DFT results

r²SCAN run on tetragonal Mn10Si9BN20 (I-4, No. 82) finished: total magnetic moment per atom = 0.00 μB per atom
r²SCAN+U+rVV10 run on cubic MoF3 (Pm-3m, No. 221) finished: total magnetic moment per atom = 0.00 μB per atom
r²SCAN+U run on rhombohedral Ni13Rh2O16 (R-3m, No. 166) finished: total magnetic moment per atom = 0.06 μB per atom
r²SCAN run on CaTi6C3O6 (P-31m) finished: total magnetic moment per atom = 0.00 μB per atom
r²SCAN+rVV10 run on monoclinic K2HgCd2Te4 (C2/c, No. 15) finished: total magnetic moment per atom = 0.00 μB per atom
r²SCAN+rVV10 run on orthorhombic Na6Ba2SrTe6 (Pnma, No. 62) finished: total magnetic moment per atom = 0.00 μB per atom
r²SCAN run on hexagonal Ti6C4Sb3 (P-6m2, No. 187) finished: total magnetic moment per atom = 0.00 μB per atom
r²SCAN run on orthorhombic CsSc2Zr14Ga4Si10Sb2 (Cmmm, No. 65) finished: total magnetic moment per atom = 0.00 μB per atom
r²SCAN run on trigonal Mg3Nb6O11 (P-3m1, No. 164) finished: total magnetic moment per atom = 0.00 μB per atom
r²SCAN+rVV10 run on rhombohedral ordered Cd0.2Zn0.8Te (R3m, No. 160) finished: total magnetic moment per atom = 0.00 μB per atom
r²SCAN+rVV10 run on Sr3Sn4As4 (C2/m) finished: total magnetic moment per atom = 0.00 μB per atom
r²SCAN run on Co2TaAl (Fm-3m) finished: total magnetic moment per atom = 0.50 μB per atom; vs experiment: saturation moment per atom = 0.375 μB
r²SCAN run on orthorhombic Ni2Pt (Immm, No. 71) finished: total magnetic moment per atom = 0.67 μB per atom
r²SCAN+rVV10 run on orthorhombic ordered CdTe0.25Se0.75 (Pmm2, No. 25) finished: total magnetic moment per atom = 0.00 μB per atom
r²SCAN run on orthorhombic TmTe2 (Pnnm, No. 58) (remark: 4f moments left out) finished: total magnetic moment per atom = 0.00 μB per atom
r²SCAN run on hexagonal Ti2NbWC4 (P63/mmc, No. 194) finished: total magnetic moment per atom = 0.00 μB per atom
r²SCAN run on cubic ThSiO4 (Ia-3d, No. 230) finished: total magnetic moment per atom = 0.00 μB per atom
r²SCAN run on cubic MoFeSn (F-43m, No. 216) finished: total magnetic moment per atom = 0.00 μB per atom
r²SCAN run on orthorhombic ordered K0.5Na0.5Sr4SnSe3S (Pmmn, No. 59) finished: total magnetic moment per atom = 0.00 μB per atom
r²SCAN run on tetragonal CeSbSe (P4/nmm, No. 129) (remark: the magnetic order is undecided) finished: total magnetic moment per atom = 0.29 μB per atom
HSE06+D3 run on LiAs4S6I (P-31m) finished: total magnetic moment per atom = 0.00 μB per atom
r²SCANh run on Sr2CaWO6 (I4/m) finished: total magnetic moment per atom = 0.00 μB per atom
r²SCAN+U run on ScVO4 (P2/c) finished: total magnetic moment per atom = 0.00 μB per atom
DFT-LDA run on hexagonal Zr5Mo2Ge2C6 (P63/mmc, No. 194) finished: total magnetic moment per atom = 0.00 μB per atom